Calculated properties

Compound  Symmetry  System  Functional  Remark  Result  lab value
orthorhombic CuAgS  Cmcm, #63  -  HSE06  -  calculated largest spacing between adjacent energy levels near the Fermi level 1.074 eV; calculated gap between the highest occupied and lowest unoccupied levels 1.074 eV  CuAgS (room-temperature orthorhombic (beta), Cmc21): band gap 0.9 eV (optical diffuse reflectance)
CuCdAlS3  Cm  -  PET-OMAD-S (machine-learned potential)  -  minimum optical phonon frequency ω_min at the Γ point (imaginary modes negative) 57.86 cm^-1  -
KV3Sb5  P6/mmm  Si substituting for Sb (3-fold site), 1 in 15  PBEsol+DMFT  -  highest long-lived on-site d-electron moment in the paramagnetic (PM) phase 0.284 μB; max. instantaneous d moment 1.910 μB  -
rhombohedral GaMn3Hf2  R-3m, #166  -  r2SCAN+SOC  -  D(E) averaged from about 0.4 eV below to about 0.4 eV above EF 0.930 states/eV per atom  -
orthorhombic PtTa  Pmma, #51  V(Pt)× center (site 1 of 2), 24-atom host supercell, Ta-rich regime  GAM  doubtful: it includes the strain energy of another functional's geometry  defect formation enthalpy ΔHf 3.61 eV  -
tetragonal HgAg2I4(101) surface  I-42m, #121  22.6 Å thick film  HSE06  -  electron affinity 4.09 eV  -
orthorhombic Ag5Pd6Mg(010) surface  Cmmm, #65  6.0 Å thick film  PBEsol  doubtful  D(E) averaged from about 0.2 eV below to about 0.2 eV above EF 0.611 states/eV per atom  -
tetragonal AlIr2HfSr  I-4m2, #119  V(Hf)× center, 25-atom simulation cell  LDA  -  D(E) averaged from about 0.4 eV below to about 0.4 eV above EF 0.475 states/eV per atom  -